Calculations on LiGaGe [P63mc] with r2SCAN yield a computed bandgap of 0.0 eV.
Calculations on AcTcO3 [R-3c] with r2SCAN yield a mass per unit volume of 9.34 g/cc, an energy relative to competing phases of 111 meV per atom, an atomization energy per atom of 6.21 eV atom⁻¹ and a DOS at the Fermi level of 0.32 per eV per atom.
With r2SCAN+rVV10, we obtain for LiFeI4 [I-4] a largest site-resolved magnetic moment of 3.71 Bohr magnetons, a saturation magnetisation μ_0M_s of 0.00 T and an E(lowest non-FM order) − E(FM) of -16.3 meV per magnetic atom.
With r2SCAN, we obtain for GdScTl [P63/mmc] a mean atomic volume of 26 Å³ per atom.
With r2SCAN+U, we obtain for Bi2NiO6 [P42/mnm] a mass per unit volume of 8.38 g/cc and an energy relative to competing phases of 10 meV per atom.
With PBE, we obtain for CdAl2SeS3 [R-3m] a mean atomic volume of 21 Å³ per atom.
Calculations on Tb2PtGe2 [C2/m] with PBE yield a formation energy of -1.0 eV atom⁻¹.
With r2SCAN, we obtain for GdCo2Ni3 [P6/mmm] a net magnetic moment μ of 0.5 μ_B/atom.
Calculations on Mo3As2O12 [P31m] with PBE yield a net magnetic moment μ of 0.0 μ_B/atom.
With HSE06, we obtain for RbTlBi2S4 [R-3m] a computed minimum direct band gap of 1.24 eV.
Calculations on Zr4Ni3Be5 [Pm] (no spin) with r2SCAN yield a formation energy of -0.3 eV atom⁻¹.
With r2SCAN+U, we obtain for Ba3Ni2OsO9 [R3m] a mean atomic volume of 14 Å³ per atom.
With r2SCAN, we obtain for Zr3MoO8 [I-42m] a mean atomic volume of 11 Å³ per atom.
With r2SCAN+rVV10, we obtain for Ag2CdHfTe4 [P-42m] a net magnetic moment μ of 0.0 μ_B/atom.
With r2SCAN+rVV10, we obtain for Eu3PI3 [P21/m] (remark: the magnetic order is undecided) a net magnetic moment μ of 3.0 μ_B/atom.
Calculations on LiCr2BO8 [P-4] with HSE06 yield a computed minimum direct band gap of 4.11 eV.
Calculations on CoMn2F6 [C2/m] with r2SCAN+U yield a mean atomic volume of 12 Å³ per atom.
Calculations on Nb3Mn3Ge2Sb [P-62m] with PBE yield a computed bandgap of 0.0 eV.
Calculations on BaZnO2 [Fd-3m] with r2SCANh yield a mean atomic volume of 19 Å³ per atom. Measurements on BaZnO2 (P3121) find a volume of 16.84 Å³/atom (diffraction).
Calculations on RbBaBi [Pnma] with r2SCAN+rVV10 yield a shear elastic modulus of 8.2 GPa and an E of 21.4 GPa.
Calculations on fluorite CdF2 with HSE06 yield a computed minimum direct band gap of 5.83 eV. Experiment gives CdF2 (Fm-3m) a smallest direct gap of 8.4 eV.
Calculations on ClF [Cm] with HSE06 yield a computed bandgap of 3.6 eV.
Calculations on La3Sn2Si [Cmcm] with r2SCAN (remark: the magnetic order is undecided) yield a largest site-resolved magnetic moment of 0.20 Bohr magnetons, a saturation magnetisation μ_0M_s of 0.04 T, an absolute value of the spin polarization at EF of 1 % and an E(lowest non-FM order) − E(FM) of 1 meV per magnetic atom.
Calculations on K2Si5S11 [P1] with G0W0@r2SCAN yield a computed Eg,dir − Eg (G0W0, no excitonic effects) of 0.02 eV.